DFT results

B1 Pd1 Pt2 in Cmcm, no. 63 | PET-MAD-S 1.6 (machine-learned potential) | mean atomic volume 13.4 Å^3/atom
Ba2RhH5 in I4mm | DFT-HSE06 | lattice constant a 5.625 Å | lattice constant c 8.157 Å | crystallographic density Dx 4.923 g/cc | mean nearest-neighbor separation 1.983 Å | mean interatomic distance between barium and its 10 nearest neighbouring atoms 2.856 Å
Se1 Te1 Tl1 Y1 in P-6m2, no. 187, neutral Se_i, 32-site supercell | DFT-PBEsol | calculated largest spacing between adjacent energy levels near the Fermi level 0.626 eV | calculated ε(lowest unoccupied) − ε(highest occupied) 0.626 eV
Br2 Co1 H4 O2 in C2/m, no. 12, neutral Kr_i, 27-atom supercell, elemental reference states | DFT-HSE06 (remark: doubtful: it includes the strain energy of another functional's geometry) | defect formation energy 1.90 eV
UAu2 in P6/mmm | DFT-PBEsol (remark: not the ground state) | mean atomic volume 19.4 Å^3/atom [expt.: volume = 20.31 Å³/atom (diffraction)]
Au4 Ca2 Ga3 Sn1 in P-4m2, no. 115 | HSEsol | near-Fermi-level density of states (DOS, window half-width ≈ 0.4 eV) 0.336 states/eV per atom
orthorhombic CuGeO3 in Pmma, Co substituting for Ge, 1 in 6 | DFT-r2SCAN (remark: not the ground state; doubtful: the moment doesn't fit the electron count, so bands are partly filled on this k-mesh) | cell spin magnetic moment 9.272 μ_B | maximum spin magnetic moment on a single atom 2.860 μ_B
Ti5C4N in R-3m, B substituting for C (site 2 of 2), 1 in 16 | DFT-PBEsol | substitution energy 1.08 eV